crystal; space group; system; method; remark; result; experimental value
ordered AlAs0.5Sb0.5; P3m1; with the lattice vectors of Ga2AsSb; DFT (PBEsol); -; "G_Hill 33.18 GPa; VRH-averaged elastic modulus E 84.93 GPa; stiffness matrix element C11 113.8 GPa; stiffness matrix element C12 41.22 GPa; stiffness matrix element C13 36.14 GPa"; -
YTaO4 (yttrium tantalate); P21; -; MACE-MPA-0 (machine-learned potential); -; K_0 157 GPa; -
ordered W0.5Mo0.5S2; -; free-standing 2D crystal; DFT (PBE); -; electron affinity (EA) 4.1 eV; -
HfSnSi2O8; I-4m2; -; r2SCAN meta-GGA; -; m_e* 0.45 m_0; -
Mg2Mn2OF6; Fd-3m; -; PBE+U; -; a-axis length 10.11 Å; -
Li2Mn3GaO8; R-3m; +1.5% shear, axes [11-20] and [0001]; PET-OMat-S (machine-learned potential); -; "energy relative to the unstrained structure 0.415 meV atom⁻¹; tangential stress 0.830 GPa"; -
ZrRuSi; P-62m; under biaxial strain of +2% in the (11-20) plane; r2SCAN meta-GGA; -; "density of states within about 0.2 eV of the Fermi energy 0.422 states/eV per atom; energy relative to the unstrained structure 13.73 meV atom⁻¹; average in-plane stress (σ_xx + σ_yy)/2 (tensile > 0) 6.755 GPa"; -
GeSiCSn; Pmm2; -; DFT (PBEsol); -; V/N 18 Å³ per atom; -
ordered W0.25Mo0.75S1.5Se0.5; P3m1; -; r2SCAN meta-GGA; -; theoretical bandgap 0.5 eV; -
Co2NiAl6; P-3m1; -; DFT (PBEsol); -; density of states within about 0.2 eV of the Fermi energy 0.589 states/eV per atom; -
In3ScO6; R3; -; DFT (PBE); -; m_e* 0.25 m_0; -
HfNbSe4; P2/m; at 3 GPa; r2SCAN+rVV10; -; density of states within about 0.2 eV of the Fermi energy 0.388 states/eV per atom; -
ordered W0.8Mo0.2N; Cm; +2% axial strain along [100] at fixed cross-section; PET-MAD-S 1.6 (machine-learned potential); -; "energy relative to the unstrained structure 6.728 meV atom⁻¹; uniaxial stress (tension positive) 10.41 GPa"; -
TaVO4; Cmmm; spins alternating (001) planes; DFT (PBE); -; V/N 11 Å³ per atom; -
Na4RuO4; I4/m; -; MACE-MPA-0 (machine-learned potential); -; K_0 42 GPa; -
ordered Mg0.75Zn0.25O; Pm-3m; -; AM05; -; heat of formation -2.4 eV/atom; -
Ba3Zr2Te7; I4/mmm; -; DFT (PBEsol); -; heat of formation -1.2 eV/atom; -
ordered W0.5Mo0.5O3; P21; -; WC; -; V/N 13 Å³ per atom; -
Sr2ZrGeO6; Fm-3m; -; revPBE; -; m_e* 0.43 m_0; -
Sn4S3Se5; Cm; Cm order with 50% unlike pairs; PBE+D3(BJ); -; V/N 24 Å³ per atom; -
alpha-manganese arsenide; P63/mmc; -; DFT (PBE); -; "ρ_calc 6.706 g cm⁻³; avg. NN distance r_NN 2.528 Å; a-axis length 3.672 Å; cell length c 5.507 Å; ⟨d⟩ from the As site to its 6 NNs 2.528 Å"; density 6.18 g/cm³, a = 3.72, c = 5.7 Å (NiAs type)
Mn2Te3; R-3c; under biaxial strain of -1.6% in the (0001) plane; r2SCAN meta-GGA; -; net magnetic moment μ 0.0 Bohr magnetons per atom; -
Sm8FeCd3; P63mc; -; DFT (PBE); -; V/N 29 Å³ per atom; -
HfZrCN; R3m; under biaxial strain of -1.6% in the (0001) plane; MACE-MPA-0 (machine-learned potential); -; V/N 12 Å³ per atom; -
CaMgCl4; C2/m; +2% uniaxial strain along [010], other dimensions held; r2SCAN+D4; doubtful: it includes the strain energy of another functional's geometry; energy relative to the unstrained structure 1.171 meV atom⁻¹; -
ordered Ge0.5Si0.5O2; Pmn21; +4.5% shear, axes [001] and [100]; DFT (PBEsol); -; "hole conductivity effective mass (directional harmonic mean) 1.256 m_0; energy relative to the unstrained structure 9.689 meV atom⁻¹; tangential stress 7.971 GPa"; -
LiInSe2 (lithium indium diselenide); I4/mcm; -; r2SCAN meta-GGA; -; V/N 24 Å³ per atom; -
GeSi6C7; R3m; -; DFT-LDA; doubtful: it includes the strain energy of another functional's geometry; heat of formation 0.6 eV/atom; -
β-sodium disulfide; -; -; DFT (PBEsol); doubtful; static dielectric constant κ 8; -
rock salt barium oxide; -; -; GW (G0W0@LDA); -; theoretical smallest direct gap 3.441 eV; smallest direct gap 3.98 eV (NaCl type, single crystal, 2 K, direct gap at X point)
cadmoselite (cadmium selenide); -; -; WC; -; V/N 28 Å³ per atom; volume 28.05 Å³/atom (diffraction)
CuInSSe; R3m; ε_[11-20] = -1%, uniaxial; DFT (PBE); -; "energy relative to the unstrained structure 0.539 meV atom⁻¹; uniaxial stress (tension positive) -0.676 GPa"; -